First-principles data

## CdI2-type SiS2, under 3 GPa
rev-vdW-DF2 results
volume per atom: 17 Å3/atom
observed: SiS2 (I-42d) at ambient pressure: volume = 21.34 Å³/atom (diffraction)

## W2MoGeC4 in P3m1
DFT-r2SCAN results
volume per atom: 13 Å3/atom

## NdInOSe2 in P4/nmm
DFT-PBEsol results
volume per atom: 21 Å3/atom

## HfSnO4 in Cmmm, under 2.5 GPa
DFT-PBEsol results
volume per atom: 12 Å3/atom

## MgPb2S3 in Immm
r²SCAN+rVV10 results
volume per atom: 23 Å3/atom

## NbHgI4 in C2/m
r²SCAN+rVV10 results
volume per atom: 37 Å3/atom

## B2PAs in Pmc21
DFT-PBEsol results
volume per atom: 12 Å3/atom

## A15 Fe, +1.2% biaxial strain parallel to (001)
DFT-r2SCAN results
volume per atom: 12 Å3/atom
observed: unstrained Fe (Im-3m): volume = 11.70 Å³/atom (8 K, diffraction)

## La3AuS6 in P-1, -3.6% biaxial strain parallel to (001)
PBE0 results
volume per atom: 25 Å3/atom

## La4Pd2Zn2BC in I4/mmm
DFT-PBEsol results
volume per atom: 22 Å3/atom

## Al5N4As in I-4m2
DFT-HSE06 results
volume per atom: 12 Å3/atom

## In2AlBAs4 in Amm2
DFT (LDA) results
volume per atom: 22 Å3/atom